Computed values

ramsdellite MnO₂ ((001)-plane biaxial strain: +1.5%) was studied in SevenNet-l3i5 (machine-learned potential), where its volume equals 10.7 Å³ per atom. Experiment gives unstrained MnO2 (Pnma) a volume of 9.87 Å³/atom (diffraction).
N2 O1 Ti2 in Cmc2₁ (-3% uniaxial deformation along [001]) was studied in GGA-PBE, where its energy relative to the unstrained cell equals 4.106 meV/atom and its uniaxial stress, positive in tension equals -2.348 GPa.
YFe5 in P6/mmm (-3% biaxial strain in the (0001) plane, other dimensions held) was studied in GGA-PBEsol, where its density of states within about 0.2 eV of the Fermi level equals 0.881 states/eV per atom, its spin polarisation near the Fermi level equals -2.30 %, its largest spin moment on one atom equals 1.855 μB and its mean in-plane stress, positive in tension equals -12.30 GPa.
Within GW (G0W0 from PBEsol), cubic SrTiO3 in Pm-3m is found to have a calculated smallest direct gap of 3.653 eV. Measurements on it find a smallest direct gap of 3.85 eV (spectroscopic ellipsometry at room temperature).
Within SevenNet-l3i5 (machine-learned potential), In3 Li5 O4 in Pm (remark: doubtful: it relaxed to a cell whose proportions differ from the given one's by over 8%) is found to have an energy of formation of -1.22 eV per atom.
Within GGA-PBEsol, FePtGeSi in P21 (remark: doubtful: it includes the strain energy of another functional's geometry) is found to have an energy of formation of -0.27 eV per atom.
Al1 In2 O6 Sc1 in R3 was studied in SevenNet-0 (machine-learned potential), where its volume equals 11.6 Å³ per atom.
C1 N1 Ta1 Zr1 in R3m was studied in GGA-PBEsol, where its volume equals 11.5 Å³ per atom.
Within r²SCAN, high cristobalite (SiO₂) (+1.2% uniaxial deformation along [001]) is found to have a density of 1.963 g/cm³, a mean distance to the nearest neighbour of 1.604 Å, a shortest distance from Si to its first shell of neighbours of 1.604 Å, a longest distance from Si to its first shell of neighbours of 1.604 Å and a mean transverse strain of -0.486 %. Measurements on unstrained SiO2 (β-cristobalite (high), Fd-3m) find a density of 2.2 g/cm³ (high-temperature phase).
Within SevenNet-l3i5 (machine-learned potential), Mo1 N2 Zr1 in P3̄m1 ((112̄0)-plane biaxial strain: +1%) is found to have a volume of 11.5 Å³ per atom.
Within GGA-PBE, O5 Sb1 Ta1 in I4mm is found to have a volume of 19.0 Å³ per atom.
Within GGA-PBE, Bi4 Ca1 Mn2 Sr1 in P4mm (remark: not the ground state) is found to have a lattice constant a of 4.591 Å, a lattice constant c of 10.95 Å, a density of 7.728 g/cm³ and a mean distance to the nearest neighbour of 3.087 Å.